Simulation summary

Ru2In2O7(111) surface (Fd-3m) / r2SCAN (remark: may be polar) / surface energy 1.27 J/m2
Ti2MnFe (Fm-3m), no spin / r2SCAN / E_form -0.14 eV atom⁻¹
Ca3SiO5 (P63mc) / r2SCAN / E_form -3.27 eV atom⁻¹; vs expt.: Ca3SiO5 (phase not stated): formation enthalpy = -2929.2 kJ/mol (single crystal, 298 K)
Ba6Sr7HgO28 (P-1) / r2SCAN / volume per atom 15.6 Å³ per atom
Ga4Co3Li (Im-3m) / r²SCAN+rVV10 / volume per atom 11.8 Å³ per atom
PdSe2O5 (C2/c), (100) surface / the study of adsorption in HSE06 (starting from r²SCAN+rVV10's structures) / HSE06 ΔE_ads(H) 0.43 eV
ordered AlSb0.5As0.5 (Pmn2_1) / r²SCAN+rVV10 / volume per atom 25.8 Å³ per atom
Co8Ge (I4/mmm), face: (1 1 0) / RPBE (remark: on (110)) / PZC (RPBE) -0.45 V / EDL capacitance calculated with the RPBE functional 19.6 μF/cm²
Ge3As4 (P-43m) / HSE06 / calculated smallest valence-to-conduction band separation at the same k-point 0.72 eV / calculated SOC-corrected band gap 0.62 eV / density 5.27 g/cm^3 / ΔE vs. competing phases 64 meV atom⁻¹
Bi3PbSc4 (Pm-3m), point defect H_i / r²SCAN+rVV10 / binding energy of a single interstitial H atom -0.29 eV / volume occupied by a single inserted H atom 3.8 Å3 / total magnetic moment of the cell with one extra H atom relative to the pristine cell 0.00 μ_B
Cs2TiTeS2 (Cmcm), (001) surface / r2SCAN (remark: may be polar) / surface energy 0.63 J/m2
ordered Mg0.5Cd0.25Zn0.25S (I-42m) / the study of doping limits (r²SCAN, against HSE06's band edges) / upper limit of the Fermi level under n-type doping, measured down from the CBM -0.18 eV / lowest Fermi level attainable by p-type doping, referenced to the VBM 0.25 eV
Ti2IrO6 (P42/mnm) / PBEsol / magnetic moment per atom 0.04 μB/atom
ordered GeSe0.75S0.25 (P6_3mc) / r²SCAN+rVV10 / calculated band gap 0.21 eV; vs expt.: GeSe0.75S0.25 (alloy, Pnma): band gap = 1.27 eV (nanostructure, diffuse reflectance)
Y2C3I (C2/m), spin-restricted / r²SCAN+rVV10 / volume per atom 22.7 Å³ per atom
ReZrSi(20-21) surface (P-62m) / r2SCAN / surface energy 2.74 J/m2
ReW2La2SrN9 (P-1), neutral point defect V_N / r2SCAN / vacancy-induced change in total magnetic moment 1 μ_B
IrRu7B16 (Pmm2) / r2SCAN / volume per atom 9.0 Å³ per atom
GdLa17O24Cl6 (P1) / r2SCAN / volume per atom 20.9 Å³ per atom
Ga2Ti5(105) surface (Imma) / PBEsol / workfunction 3.98 eV
Ru3Zr4FeTe4 (P-43m) / r²SCAN+rVV10 / bulk modulus 154 GPa
InK3As2(100) surface (Ibam) / r²SCAN+rVV10 / valence band maximum below the vacuum level 2.46 eV
magnesium germanium diphosphide (I-42d) / HSE06 / E_form -0.39 eV atom⁻¹
Ba2C3 (C2/m) / r²SCAN+rVV10 / E_form -0.15 eV atom⁻¹
ordered MgSn0.5Si0.5N2 (Pc) / r2SCAN / magnetic moment per atom 0.00 μB/atom
BiY3O6 (Ia-3) / HSE06 / calculated smallest valence-to-conduction band separation at the same k-point 3.53 eV / calculated SOC-corrected band gap 3.25 eV / density 6.18 g/cm^3 / ΔE vs. competing phases 42 meV atom⁻¹
Ag2SiSe3 (Cmc2_1) / r²SCAN+rVV10 / density 5.50 g/cm^3 / ΔE vs. competing phases 40 meV atom⁻¹ / cohesive energy 3.50 eV atom⁻¹
RbCsTe (F-43m) / r²SCAN+rVV10 / elastic shear modulus 4 GPa / E 11 GPa
Sn8Pd4Ni4NbZr7 (Imm2) / r2SCAN / elastic shear modulus 69 GPa / E 177 GPa
PtNiCuTe3(10-1) surface (C2/m), spin-restricted / r²SCAN+rVV10 / surface energy 0.42 J/m2
Fe7ZnSi4O16 (Pc) / r²SCAN+U / volume per atom 11.0 Å³ per atom
Ca2Ta3N6 (P63/mcm) / r2SCAN (remark: the magnetic order is undecided) / largest atom-resolved magnetic moment 0.13 μ_B / saturation magnetic polarisation Js 0.08 T / unsigned degree of spin polarisation at EF 100 %